bcc V, +0.75% uniaxial strain along [111] by r2SCAN => average Fermi velocity 4.102 10⁵ m/s, Drude plasma energy ħω_p averaged over directions 8.210 eV, free-carrier plasma energy in the ab plane 8.191 eV, bare c-axis plasma frequency ωp,c 8.246 eV, product of resistivity and electron mean free path, averaged over directions 3.511 10⁻¹⁶ Ω m², in-plane ρ0 × λ (⊥ c) 3.531 10⁻¹⁶ Ω m²; vs expt.: unstrained V (Im-3m): plasma energy = 5.29 eV (from infrared Drude fit, optical), plasma energy = 5.16 eV (Drude fit by eye to infrared optical constants), plasma energy = 4.92 eV (from infrared Drude fit, optical)
L12-ordered CrPt3, +1.5% biaxial strain in the (001) plane, other dimensions held by r2SCAN (remark: doubtful) => average Fermi velocity 3.013 10⁵ m/s
tetragonal ZrAuGe2 (P4/mmm, No. 123) by TPSS => average Fermi velocity 6.186 10⁵ m/s
tetragonal ZrInSi2 (P4/mmm, No. 123) by PBEsol (remark: doubtful) => average Fermi velocity 6.081 10⁵ m/s